According to r2SCAN+rVV10, PbSnGe2Te4 (R3m) has a theoretical E_g of 0.57 eV. According to r2SCAN+rVV10, Hg5As2I4 (P21) has an electron density-of-states effective mass of 0.12 m_0, a lightest principal electron mass of 0.12 m_0, a maximum directional electron effective mass of 0.13 m_0, a CB to CB+1 separation ΔE at the CBM k-point of 1.64 eV, a m*_DOS,h of 3.71 m_0 and a hole effective mass in the lightest direction of 1.69 m_0. At the r2SCAN+rVV10 level, NaBaHI (P4/nmm) shows a net magnetization of 0.00 μ_B/atom. At the r2SCAN+rVV10 level, beta-CrO(OH) (Pmn21) shows a theoretical E_g (direct) of 2.74 eV. At the PET-OMat, Reuss's bound at 300 K (on a structure that the potential relaxed and DFT didn't) level, CaLaAlO4 (calcium lanthanum aluminum oxide) (I4mm) shows a Reuss bulk modulus at 300 K from a machine-learning interatomic potential of 152 GPa. According to DFT-r2SCAN, KSnCl3 (potassium tin chloride) (R3c) has an optical permittivity ε_opt of 3.32. At the r2SCAN+D4 level, Te2SO7 (Pmn21) shows a lowest optical phonon frequency at Γ of 57 cm^-1, an ω_max(Γ) with LO–TO splitting of 1233 cm^-1 and a minimum eigenvalue of the static dielectric tensor of 10.95. At the DFT-HSE06 level, K2InNbS4 (I-42m) shows a theoretical E_g of 2.05 eV. According to DFT-r2SCAN, the Mg-Ni-Sn compound Mg2Ni3Sn2 (R3m) has a volume of 16.0 Å^3/atom. At the DFT-r2SCAN level, La2SnS4 (lanthanum tin sulfide) (I-42d) shows a mass density of 5.16 g cm⁻³ and a cohesive energy of 5.16 eV/atom. According to DFT-r2SCAN, Cs4Mo3Re2O18 (C2/c) has a volume of 20.8 Å^3/atom. According to DFT-r2SCAN, Y2SiI (Fd-3m) has a net magnetization of 0.00 μ_B/atom. At the isotropic Eliashberg theory in PBEsol level, ordered Hf0.5Zr0.5Tc2 (F-43m) shows a superconducting transition temperature from isotropic Eliashberg theory of 16.7 K. At the DD-r2SCANH with spin-orbit coupling level, SrLa2S2F4 (I4/mmm) shows a theoretical E_g of 3.58 eV. At the DFT-PBEsol level, the Cs-La-Hg-Cd compound CsLaHg2Cd2 (P-3m1) shows a ρ_ph(300 K) along the most conductive axis of 34.45 μΩ·cm, a ratio of the largest to the smallest principal resistivity of 6.46, a resistivity due to phonon scattering at 77 K, calculated with Ziman's formula of 10.95 μΩ·cm, a relative temperature coefficient of the electron-phonon resistivity, d(ln ρ)/dT, at 300 K of 0.34 % per K, a Drude scattering time τ at 300 K of 8.1 fs and a Drude plasma frequency ω_p from PBEsol of 3.55 eV. According to rev-vdW-DF2, Sb2TeSe2 (R3m) has a mass density of 6.09 g cm⁻³ and an E_compound − E_competing phases of -4 meV/atom. According to DFT-r2SCAN, Na2IrO3 (sodium iridium oxide) (C2/m) has a theoretical E_g of 0.00 eV. When it is measured, the band gap is 0.34 eV (monoclinic layered honeycomb, single crystal, 130 K, angle-integrated photoemission with in-situ potassium deposition). At the r2SCAN+rVV10 level, the Li-Hg-Bi compound Li5Hg2Bi5 (P4/mmm) shows a volume of 23.6 Å^3/atom. At the r2SCAN+rVV10 level, Be2Os(CN)6 (P1) shows a minimum optical vibrational frequency of 135 cm^-1, an ω_max(Γ) with LO–TO splitting of 2249 cm^-1, a combined spectral width of the hyperbolic regions of 495 cm^-1 and a lowest polar transverse optical phonon frequency ω_TO of 173 cm^-1. According to DFT-r2SCAN, GdIr4B4 (gadolinium iridium boride) (P42/n) has a formation energy per atom of -0.62 eV/atom. At the r2SCAN+rVV10 level, LaIBr2 (Pmmn) shows a net magnetization of 0.00 μ_B/atom. According to DFT-r2SCAN, ZrNbAs (zirconium niobium arsenide) (I4/mmm) has a mass density of 7.78 g cm⁻³, an E_compound − E_competing phases of 37 meV/atom, a cohesive energy of 5.95 eV/atom and a density of states at the Fermi energy of 0.49 per eV per atom. According to DFT-r2SCAN, Hg24Pb17Se11 (mercury lead selenide) (Cm) has a mass density of 10.29 g cm⁻³, an E_compound − E_competing phases of 16 meV/atom, a cohesive energy of 1.94 eV/atom and a density of states at the Fermi energy of 0.21 per eV per atom. At the r2SCAN+rVV10 level, AgAlI4 (silver aluminum iodide) (I-4) shows a static dielectric constant of 5.4.